Computed values

Free carriers (electrons) in tetragonal BeMgS2 (I-42d) was studied in r2SCAN + SOC, where its S at carrier concentration 1e+18 cm⁻³ and T = 900 K equals -527 uV/K, its S at carrier concentration 1e+19 cm⁻³ and T = 900 K equals -331 uV/K and its S at carrier concentration 1e+20 cm⁻³ and T = 900 K equals -155 uV/K.

Ag2HgSiS4 (I-42m) was studied in r2SCAN meta-GGA, where its stiffness coefficient c11 equals 77.7 GPa, its stiffness coefficient c12 equals 56.6 GPa, its stiffness coefficient c13 equals 55.0 GPa, its stiffness coefficient c33 equals 80.1 GPa, its stiffness coefficient c44 equals 18.8 GPa and its stiffness coefficient c66 equals 25.9 GPa.

Within r2SCAN + SOC, holes in the valence band of monoclinic CaTiP2O8 (C2/m) is found to have a S at carrier concentration 1e+18 cm⁻³ and T = 900 K of 811 uV/K, a S at carrier concentration 1e+19 cm⁻³ and T = 900 K of 613 uV/K, a S at carrier concentration 1e+20 cm⁻³ and T = 900 K of 414 uV/K and a S at carrier concentration 1e+21 cm⁻³ and T = 900 K of 215 uV/K.

trigonal Ba3Ge6O9N4 (P3) was studied in r2SCAN meta-GGA, where its highest lattice vibrational frequency equals 892 cm^-1, its highest zone-centre LO frequency equals 892 cm^-1, its arithmetic mean of the phonon frequencies equals 377 cm^-1, its Debye temperature from the mean phonon frequency equals 723 K, its largest phonon band gap equals 169 cm^-1 and its vibrational energy at 0 K equals 70.1 meV atom⁻¹.

Within r2SCAN meta-GGA, alumotantite (TaAlO4) (at a temperature of 300 K) is found to have a lattice thermal conductivity of 11 W/mK, a monoisotopic lattice thermal conductivity of 11 W/mK, a lattice thermal conductivity at a grain size of 100 nm of 7.2 W/mK, a phonon thermal diffusivity Dph of 3.9 mm²/s, a CV/V of 2.89 MJ/(m³ K) and a specific-heat-weighted anharmonic phonon linewidth in percent of frequency of 1.2. Experiment gives TaAlO4 (C2/m) a thermal conductivity of 3.9 W/(m K) (polycrystal, 94.5% dense, 298 K, laser flash with DSC heat capacity).

Within r2SCAN+rVV10, BaSnOTe (Pnma) (at 600 K) is found to have a lattice thermal conductivity of 0.58 W/mK, a monoisotopic lattice thermal conductivity of 0.58 W/mK, a lattice thermal conductivity at a grain size of 100 nm of 0.53 W/mK, a phonon thermal diffusivity Dph of 0.40 mm²/s, a CV/V of 1.46 MJ/(m³ K) and a specific-heat-weighted anharmonic phonon linewidth in percent of frequency of 6.6.

shandite-type In2Ni3S2 was studied in r2SCAN meta-GGA, where its plasma frequency along the a axis equals 3.6 eV and its plasma frequency ωp along c equals 2.4 eV.

Within r2SCAN meta-GGA, tetragonal Au2CaS2 (I41/amd) is found to have a total (electronic + ionic) dielectric constant of 16.

Electrons in BeGeN2 (Pna21) was studied in r2SCAN + SOC, where its maximum PF/τ at 900 K with a Seebeck coefficient of at least 100 μV/K in magnitude equals 12 ×10¹⁰ W/(m K² s).

orthorhombic GaZr4C2 (Cmcm) was studied in r2SCAN meta-GGA, where its rms vibrational amplitude of zirconium along a single axis at T = 298 K equals 0.060 Å, its rms vibrational amplitude of gallium along a single axis at T = 298 K equals 0.074 Å and its rms vibrational amplitude of carbon along a single axis at T = 298 K equals 0.068 Å.

Within r2SCAN meta-GGA, tetragonal La2CaS4 (I-42d) (remark: without LO-TO splitting) is found to have a top zone-centre optical mode of 291 cm^-1.

hexagonal Zn3YAs3 (P63/mmc) was studied in r2SCAN meta-GGA, where its energy above hull (E_hull) equals 0.0 meV atom⁻¹, its E_coh per atom equals 3.13 eV atom⁻¹ and its ρ equals 5.67 g/cm³.